At the r²SCANh level, Pb<sub>4</sub>ZrTi<sub>3</sub>O<sub>12</sub> (I4mm) shows a net magnetic moment μ of 0.0 Bohr magnetons per atom. At the GGA-PBEsol level, Ti<sub>2</sub>S (Pnnm) shows a volume of 14 Å3/atom. Measurements on it find a volume of 14.72 Å³/atom (diffraction). At the phonons at Γ and the response to a field (r²SCAN) level, FeAsTe (P21/c) shows a DC dielectric constant specified in the AMSET settings of 30.6 and an effective phonon energy for polar optical scattering of 39 meV. According to r²SCAN+rVV10, SmPdHg (P-62m) has a volume of 22 Å3/atom. Experimentally, it has a volume of 21.73 Å³/atom (diffraction).